Computed values

[DFT-r2SCAN] YNb3O9 (space group P21): bulk modulus = 140 GPa
[DFT-r2SCAN] CsO32RbSb2Te6Zn8 (space group P2, no. 3): formation energy from the elements = -1.39 eV per atom
[DFT-HSE06] NaCl-type GeTh: computed bandgap energy = 0.00 eV
[learned potential, on a structure that it relaxed and DFT didn't] Ag71Al8Ir (space group P4/m, no. 83), (211) surface, slab: large: H2O adsorption energy E_ads by machine-learned force field (MLFF-optimised geometry, not re-optimised with DFT) = -0.50 eV, NH3 adsorption energy E_ads by machine-learned force field (MLFF-optimised geometry, not re-optimised with DFT) = -0.88 eV, MLIP adsorption energy difference (H2O minus NH3) on an MLIP-relaxed structure without DFT relaxation = 0.38 eV
[DFT-r2SCAN] D019 trititanium aluminide: bulk modulus = 121 GPa [measured: bulk modulus = 113 GPa]
[DFT-r2SCAN] β-tungsten monoboride, (130) surface: surface energy γ = 2.55 J m⁻²
[r²SCAN+rVV10] K2CdTe (space group Fm-3m): net magnetic moment μ = 0.00 μB per atom
[DFT-HSE06] GaHfN4Ta (space group Imma, no. 74): computed bandgap energy = 0.61 eV
[DFT-r2SCAN] Al13Cu3Mo6Zn2 (space group Pmmm, no. 47), (011) surface: surface energy γ = 2.11 J m⁻²
[HSE06 (on a learned potential's structures, which DFT didn't relax again where its forces were small, with any size correction from that potential's own relaxations, and in HSE06's lattice)] magnesium orthotellurate (space group Ia-3, no. 206), ion: Li, by: interstitial, directions: 1: lithium interstitial migration energy along the most favorable pathway (HSE06) = 0.63 eV
[r²SCAN+rVV10, against HSE06's band edges] Br6ThTl2 (space group P21/c, no. 14), Se-on-Br substitution (Se_Br): depth ΔE of the deepest defect level from the closer of Ec and Ev = 1.39 eV, EC − ED = 3.55 eV, dopant acceptor level above the VBM = 1.39 eV
[DFT-HSE06] CuAu-ordered copper aluminum selenide (space group P-4m2, no. 115): computed bandgap energy = 1.95 eV [measured: CuAlSe2 (chalcopyrite, I-42d): band gap = 2.7 eV (298 K)]
[DFT-r2SCAN] Ba4Ga2O7 (space group P21/c, no. 14), (100) surface: surface energy γ = 0.57 J m⁻²
[DFT-r2SCAN] Fe3Mg2Ni9P7 (space group P-6, no. 174): maximum magnetic moment on an individual atom = 1.52 μB, μ0M = 0.00 T, absolute spin polarisation at the Fermi level = 0.00 %, E(lowest non-FM order) − E(FM) = -36 meV per magnetic atom
[a learned potential, on slabs that it relaxed and DFT didn't] BaSrHf2Pd4 (space group P4/mmm), face: (0 0 1): Wulff-averaged surface energy from slabs optimized by a machine learning interatomic potential without DFT relaxation = 0.94 J m⁻², percentage area of the dominant form in the equilibrium habit, from slabs optimised with a machine-learned interatomic potential and not DFT = 41 %, equilibrium crystal shape (ECS) flatness (slabs relaxed by ML potential, not DFT) = 1.29, Wulff shape elongation (MLIP-relaxed slabs, no DFT relaxation) = 1, Wulff shape sphericity (MLIP-relaxed slabs, no DFT relaxation) = 0.88, Wulff area fraction of {001} from slabs relaxed with a machine-learned potential and not with DFT = 34 %
[DFT-r2SCAN] Gd2LuO10Si2Y (space group P-1, no. 2) (remark: the magnetic order is undecided): maximum magnetic moment on an individual atom = 6.86 μB, μ0M = 0.00 T, E(lowest non-FM order) − E(FM) = -1 meV per magnetic atom